When Mo3ReS5Se3 [Cm] ((100)-plane biaxial strain: -2.4%) is calculated with PBE+D3(BJ), the longest center-to-vertex distance in the Mo coordination polyhedron is 2.551 angstrom and the εzz (z normal to the (100) plane) is 0.974 %.

When Ti3Sb [Pm-3n] is calculated with PBE, the atomic volume is 17.8 Å3/atom. Measurements on Ti3Sb (Pm-3n) find a volume of 17.76 Å³/atom (diffraction).